DFT results

1. Nb2Mn3Si (space group P63/mmc): HSE06 (remark: doubtful) mean atomic volume 15.7 Å3/atom
2. CeSF (space group P4/nmm, #129): PBEsol magnetization M 0.31 μB/atom
3. delafossite ScAgO2 (space group R-3m), (11-20) surface, 8.0 Å film: LDA calculated electronic band gap 2.19 eV [measured: bulk ScAgO2 (R-3m): optical gap = 3.8 eV (powder, diffuse reflectance)]
4. Ni2Mo, (001) slab, ~8 Å thick ({0001} of the parent hexagonal lattice), outermost Ni replaced by Pt: WC D(E) averaged from about 0.2 eV below to about 0.2 eV above E_F 0.770 states/eV per atom
5. CdPb2O2Cl2 (space group C2/m, #12): r2SCAN+rVV10 calculated electronic band gap 2.73 eV
6. FrMnBr3 (space group P63/mmc), neutral Fr vacancy, 30-atom cell: r2SCAN+rVV10 (remark: not the ground state) total magnetic moment per cell 29 Bohr magnetons, maximum local spin moment 4.487 Bohr magnetons
7. ZnCoRhTa(110) surface (space group F-43m, #216), 8.5 Å slab: r²SCAN (remark: doubtful) work function 4.60 eV
8. SrBa2Cl6 (space group Immm, #71): MS-PBEl calculated electronic band gap 6.16 eV
9. InAg3 (space group C2/m, #12): WC D(E) averaged from about 0.4 eV below to about 0.4 eV above E_F 0.307 states/eV per atom
10. LuYCl3F3 (space group Fmm2, #42): PBEsol electron band mass 0.77 m₀
11. SnAgNi2, (100) slab, ~9 Å thick ({0001} of the parent hexagonal lattice), outermost Sn replaced by Ge: HSE12 work function 4.59 eV
12. IrBa (space group P63/mmc, #194): BEEF-vdW (remark: doubtful: it includes the strain energy of another functional's geometry) E_f -0.26 eV per atom
13. two-layer pseudowollastonite (CaSiO3), Fe_Si (site 1 of 2), substitution level 1/6: PBEsol+SOC total magnetic moment per cell 3.996 Bohr magnetons, maximum local spin moment 2.936 Bohr magnetons, largest absolute orbital contribution to an atom's magnetic moment 0.011 Bohr magnetons
14. InPdPtY (space group P63mc, #186), V_Pd^0, supercell size: 32 atoms, reference: pure elements: HSE06 (remark: doubtful: it includes the strain energy of another functional's geometry) ΔE_f 1.78 eV
15. Ti8N3O2(110) surface (space group C2/m, #12), 10.1 Å slab: PBEsol work function 3.56 eV
16. WMo2O6 (space group P42/mnm), (001) surface, 12.1 Å film: PBEsol surface energy per unit area 1.51 J/m^2
17. CaMg3O4 (space group Cmmm), Bi substituting for Ca, 1 in 6: HSE06 calculated max. energy gap near E_F 3.032 eV, calculated highest occupied to lowest unoccupied eigenvalue gap 1.420 eV, total magnetic moment per cell 1 Bohr magnetons, maximum local spin moment 0.174 Bohr magnetons
18. ZnHgMg2S4 (space group I-42m, #121): HSE06 calculated smallest valence-to-conduction band gap at the same k-point 2.797 eV, harmonic average of the effective mass of holes over crystal directions 0.497 m₀
19. RuTiScLiO6 (space group P21, #4): vdW-DF magnetization M 0.20 μB/atom
20. Ni3VSe4 (space group P-43m, #215), Cr_V, substitution level 1/4: r²SCAN (remark: doubtful: the cells may be in different spin or electronic states, so their differences needn't come from the stated change) D(E) averaged from about 0.4 eV below to about 0.4 eV above E_F 0.596 states/eV per atom
21. Ti3SnO8 (space group P2): SevenNet-0 (machine-learned potential) mixing energy relative to TiO2 and SnO2 in the Pbcn structure 14.14 meV/atom
22. Al2Zr3(100) surface (space group P42/mnm, #136), 15.2 Å slab: vdW-DF2 (remark: doubtful: it includes the strain energy of another functional's geometry) surface energy per unit area 1.62 J/m^2
23. Cr3TlSe5 (space group P-1, #2), Ni_Cr (site 3 of 4), substitution level 1/12: HSE06 D(E) averaged from about 0.4 eV below to about 0.4 eV above E_F 0.147 states/eV per atom, spin polarization ratio near the Fermi energy 74.37 %, total magnetic moment per cell 34 Bohr magnetons, maximum local spin moment 3.171 Bohr magnetons
24. In2Al5P2As5 (space group Cm), neutral P-on-As antisite (site 3 of 5), 42-atom cell: r2SCAN+SOC calculated max. energy gap near E_F 1.401 eV, calculated highest occupied to lowest unoccupied eigenvalue gap 1.401 eV
25. ZrTiSe3Te (space group P3m1), Ga substituting for Ti, 1 in 4: r2SCAN+D3(BJ) energy of substitution 2.65 eV
26. Ag5Pt(110) surface (space group P4/mmm, #123), 8.0 Å slab: PBEsol surface energy per unit area 1.28 J/m^2
27. Ru3Nb5 (space group P4/mmm, #123), V_Nb^0 (site 3 of 3), in the ruthenium-rich limit, using a cell of 32 atoms: HSE06 (remark: doubtful: it includes the strain energy of another functional's geometry) ΔE_f 1.63 eV
28. UOS (space group P4/nmm, #129), P_S, substitution level 1/8: r²SCAN (remark: doubtful) D(E) averaged from about 0.4 eV below to about 0.4 eV above E_F 0.682 states/eV per atom, spin polarization ratio near the Fermi energy 97.52 %
29. Mg2Cd3S2Se3 (space group Cm), (010) surface, 8.4 Å film: PBEsol+D3(BJ) calculated electronic band gap 1.99 eV
30. Ga4Sr3(010) surface (space group Immm, #71), 9.4 Å slab: r²SCAN mean nearest-neighbour distance 2.829 angstrom, film thickness (nucleus to nucleus) 7.261 angstrom, minimum atomic pair distance r_min 2.488 angstrom
31. 2H-NbS2 (space group P63/mmc), Se substituting for S, 1 in 16: optB88-vdW (remark: doubtful: it includes the strain energy of another functional's geometry) energy of substitution 0.56 eV
32. IrLaSiP (space group P4/nmm, #129), Cu_Ir, substitution level 1/8: optB88-vdW D(E) averaged from about 0.4 eV below to about 0.4 eV above E_F 0.403 states/eV per atom